crystal, space group, case, functional, remark, result, experiment
Ti7SnB12Sb, "P3m1, trigonal", -, r2SCAN, -, mean atomic volume 11 Å^3/atom, -
RhSn10Ge4SbO32, Cm, -, HSE06, -, calculated electronic band gap Eg with SOC included 1.70 eV; E_compound − E_competing phases 36 meV atom⁻¹, -
Sn6As4OS, P1, -, r2SCAN, -, mass per unit volume 6.14 g/cm³; cohesive energy per atom 3.30 eV/atom; electronic density of states at the Fermi level N(EF) 0.342 per eV per atom, -
ThAg2As2, "P-3m1, trigonal", -, r2SCAN, -, magnetic moment 0.0 μ_B/atom, -
LiBaSb(10-13) surface, "P6_3/mmc, hexagonal", -, r2SCAN+rVV10, perhaps lowered by a distortion, surface energy σ 0.7 J m-2, -
Ba4IrO7(100) surface, "C2, monoclinic", -, r2SCAN, -, H adsorption energy at an anion site -1.28 eV, -
Ba3Sc2HfO8, "P4/mmm, tetragonal", -, HSE06, -, calculated E_gap 3.2 eV, -
PbI2, Fd-3m, -, r2SCAN+rVV10, -, bulk elastic modulus 12 GPa, "PbI2 (CdI2 type, P-3m1): bulk modulus = 14.71 GPa (298 K, isothermal, Hill average of single-crystal elastic constants, Brillouin scattering)"
CsKC4Bi3Se, "Pm, monoclinic", -, r2SCAN+rVV10, -, mean atomic volume 29 Å^3/atom, -
Zn2Mo3O8(10-12) surface, "P6_3mc, hexagonal", -, r2SCAN, may be polar, surface energy σ 1.4 J m-2, -
BiInS2, "P2_1/m, monoclinic", -, r2SCAN+rVV10, -, mass per unit volume 6.10 g/cm³; E_compound − E_competing phases 23 meV atom⁻¹; cohesive energy per atom 3.39 eV/atom; electronic density of states at the Fermi level N(EF) 0.01 per eV per atom, -
LiSc6RuI12, "R-3, rhombohedral", -, HSE06, -, calculated E_gap 1.1 eV, -
HfGe7Si4Se24(101) surface, "P1, triclinic", -, r2SCAN+rVV10, perhaps lowered by a distortion, surface energy σ 0.6 J m-2, -
SiC, P-6m2, -, HSE06, -, mean atomic volume 10 Å^3/atom, SiC (R3m): volume = 10.35 Å³/atom (diffraction)
CaAl12Si4O27, P-3, -, G₀W₀@r2SCAN, -, bandgap calculated with G0W0 9.18 eV, -
CdTeI6, "R3, rhombohedral", -, HSE06, -, calculated direct band gap 2.56 eV; calculated electronic band gap Eg with SOC included 2.00 eV, -
NbWC2, "P6_3/mmc, hexagonal", -, r2SCAN, -, bulk elastic modulus 349 GPa, -
Co2ZnB2, "Pmmn, orthorhombic", -, r2SCAN, -, bulk elastic modulus 209 GPa, -
strontium molybdenum trioxide (SrMoO3), "C2/m, monoclinic", -, r2SCAN+U, -, maximum local magnetic moment 1.02 Bohr magnetons; volume magnetization μ0M 0.00 T; energy advantage of parallel spin alignment over the best alternative arrangement -104 meV per magnetic atom, -
Cs6PdI4(13-41) surface, "R-3c, rhombohedral", -, r2SCAN+rVV10, perhaps lowered by a distortion, surface energy σ 0.2 J m-2, -
disodium molybdate (Na2MoO4), "Pnma, orthorhombic", (010)-oriented surface, r2SCAN, -, surface energy σ 0.3 J m-2, -
lithium hexafluorobismuthate (LiBiF6), "R-3, rhombohedral", (01-12)-oriented surface, band alignment in G0W0 (on r2SCAN's bands), -, quasiparticle ionisation energy (IE) from G_0W_0 13.32 eV; G0W0 electron affinity 6.22 eV, -
Bi2Zr6O15, P21, -, r2SCAN, -, ΔHf -3.2 eV/atom, -
Sc2Zr3N6, C2/m, (10-1) surface, r2SCAN, -, surface energy σ 1.2 J m-2, -